Benchmark for KH3P2O6 (P21/c)

Volume: calculated: r²SCAN 12.7 Å³/atom | expt.: 12.59 Å³/atom (100 K, diffraction)